First-principles data

crystal; space group; case; theory; remark; result; experiment
rhombohedral GaVC2; R3m; neutral carbon-site vacancy (next to 1 Ga and 3 V), 28-atom cell, from the pure elements; PBE; -; E_f 1.44 eV; -
Zn2Cd3S4Te; I-4m2; neutral Te-on-Zn antisite, 30-atom cell, from the pure elements; PBE; doubtful: it includes the strain energy of another functional's geometry; E_f 3.42 eV; -
hexagonal Cu3Sn(0001) surface; P6_3/mmc; 8.6 Å film; PBEsol; doubtful: it includes the strain energy of another functional's geometry; γ_surf 1.18 J/m²; -
RbSbF6; R-3; neutral F vacancy, 24-atom cell; LDA; -; "cell spin magnetic moment 1 μB; highest spin moment of any atom 0.397 μB"; -
rhombohedral Sb2SeTe2; R3m; freestanding sheet, 2 layers; HSE03; -; computed E_gap 0.48 eV; bulk Sb2SeTe2 (alloy, R-3m): band gap 0.42 eV (98 K, FTIR)
monoclinic HfWN2O2; C2/m; -; PBEsol; doubtful; formation energy -1.80 eV per atom; -
monoclinic MgPb(100) surface; C2/m; 11.0 Å film; vdW-DF2; doubtful; DOS within ~0.2 eV of EF 0.477 states/eV per atom; -
PbSiGe2; Pmn21; neutral Pb vacancy, 32-atom cell, from the pure elements; SevenNet-l3i5 (machine-learned potential); -; E_f 0.77 eV; -
orthorhombic BaAg2SnSe4(010) surface; I222; 3.7 Å film; AM05; -; E_vac − E_VBM 5.48 eV; -
tetragonal MgHg4S5(100) surface; I-4m2; 8.3 Å film; PBE+D3; -; conduction band minimum below the vacuum level 4.21 eV; -
C14 SrMg2(10-10) surface; P6_3/mmc; 11.1 Å film; PET-MAD-S 1.6 (machine-learned potential); -; γ_surf 0.58 J/m²; -
tetragonal Ti3Pt2NiGe3; I-4m2; -; PBE; -; "orientationally averaged effective hole mass (harmonic average) 0.736 m_0; Hill shear modulus 64.64 GPa; VRH Young's modulus 169.3 GPa; single-crystal elastic constant C11 238.3 GPa; single-crystal elastic constant C12 79.72 GPa"; -
cadmium telluride; -; (110) slab, about 12 Å thick; r²SCAN; -; E_vac − E_VBM 5.55 eV; -
Ru2PtNi2Al5; P4/mmm; (110) surface, 8.5 Å film; r²SCAN+rVV10; -; work function φ 4.88 eV; -
PbCdTe2; R-3m; -; PBEsol; -; DOS within ~0.2 eV of EF 0.137 states/eV per atom; -
hexagonal InGaTe2; P6_3mc; freestanding sheet, 3 layers; optB86b-vdW; doubtful; conduction band minimum below the vacuum level 4.26 eV; -
trigonal Cd2SSe(11-20) surface; P3m1; 8.6 Å film; revPBE+D3(BJ); -; E_vac − E_VBM 5.85 eV; -
monoclinic Au2Cu5; C2/m; -; PET-OMat-S (machine-learned potential); -; formation energy -0.01 eV per atom; -
trigonal Ga3Al3As5Sb; P3m1; selenium at the arsenic position (site 3 of 5), 1 in 15; PBEsol0; doubtful; "cell spin magnetic moment 0.499 μB; highest spin moment of any atom 0.017 μB"; -
germanium diselenide; -; antimony at the germanium position in a sheet, 1 in 12; PET-OMAD-S (machine-learned potential); -; substitution energy 0.08 eV; -
WNbO4; P-421m; -; AM05; -; cell volume per atom 11.5 Å³/atom; -
cubic CsScCl3; Pm-3m; -; WC+SOC; -; DOS within ~0.4 eV of EF 0.494 states/eV per atom; -
SnGe; P63mc; neutral Ge vacancy, 36-atom cell, Ge-rich; MACE-MPA-0 (machine-learned potential); -; E_f 1.00 eV; -
corundum-type gallium(III) oxide(0001) surface; -; 11.2 Å film; rev-vdW-DF2; -; E_vac − E_VBM 7.14 eV; -